With DFT-r2SCAN, we obtain for Zr6RhPd2 (space group I4/mcm) a heat of formation of -0.51 eV atom⁻¹.
With DFT-r2SCAN, we obtain for Be12 C3 Ni2 (space group I4/mmm) a heat of formation of -0.26 eV atom⁻¹.
Calculations on Tb5Ga3 (space group I4/mcm) with DFT-r2SCAN yield a heat of formation of -0.59 eV atom⁻¹.
Calculations on Pb1 Se1 Sn1 Te1 (space group R3m) with r²SCAN+rVV10 yield a heat of formation of -0.46 eV atom⁻¹.
With DFT-r2SCAN, we obtain for Cr3 Fe2 Li1 O8 (space group R-3m) a heat of formation of -2.19 eV atom⁻¹.
With r²SCAN+rVV10, we obtain for K1 Sb1 Se2 (space group C2/c) a heat of formation of -0.81 eV atom⁻¹.
With DFT-r2SCAN, we obtain for C3 Cs3 N3 Pd1 (space group P-62m) a heat of formation of -0.39 eV atom⁻¹.
Calculations on CuAl (space group P-6m2) with DFT-r2SCAN yield a heat of formation of -0.14 eV atom⁻¹. Measurements on CuAl (C2/m) find a formation enthalpy of -9.8 kcal/mol (298 K).
With r²SCAN+rVV10, we obtain for Ge1 Li1 Na1 S3 (space group P31) a heat of formation of -0.96 eV atom⁻¹.
With DFT-r2SCAN, we obtain for lithium strontium germanate (space group I-42m) a heat of formation of -2.43 eV atom⁻¹.
With DFT-r2SCAN, we obtain for HfTaB4 (space group Immm) a heat of formation of -0.88 eV atom⁻¹.
With DFT-r2SCAN, we obtain for Fe2MnSb (space group Cmcm) a heat of formation of -0.04 eV atom⁻¹.
Calculations on Se2 Sn1 Tl2 (space group P-3m1) with r²SCAN+rVV10 yield a heat of formation of -0.42 eV atom⁻¹.
Calculations on Br6 Fe4 O3 (space group R3m) with DFT-PBE yield a heat of formation of -0.73 eV atom⁻¹.
With DFT-PBE, we obtain for dimagnesium silicide (space group Cmcm) a heat of formation of 0.05 eV atom⁻¹. In the lab, Mg2Si (Fm-3m) shows a formation enthalpy of -67 kJ/mol.
With r²SCANh, we obtain for Li2 Mg1 P2 Zn1 (space group I-42d) a heat of formation of -0.78 eV atom⁻¹.
With r²SCAN+rVV10, we obtain for barium tetrafluoroborate (space group C2/m) a heat of formation of -3.54 eV atom⁻¹.
Calculations on LaAu3 (space group P63/mmc) with DFT-PBE yield a heat of formation of -0.69 eV atom⁻¹.
With DFT-r2SCAN, we obtain for SrLu2ZrO6 (space group R3) a heat of formation of -3.67 eV atom⁻¹.
Calculations on Cr1 Mn1 O3 (space group Pbcn) with DFT-r2SCAN yield a heat of formation of -2.19 eV atom⁻¹.
With r²SCANh, we obtain for wurtz-kesterite Li2ZnSnS4 a heat of formation of -1.08 eV atom⁻¹.
Calculations on Cu1 Fe1 O5 P1 (space group Pnma) with DFT-r2SCAN yield a heat of formation of -1.80 eV atom⁻¹.
With r²SCAN+U, we obtain for Fe1 O8 Sb1 V2 (space group Cmmm) a heat of formation of -2.08 eV atom⁻¹.
Calculations on Ca2 O4 Zr1 (space group Pbam) with DFT-r2SCAN yield a heat of formation of -3.49 eV atom⁻¹.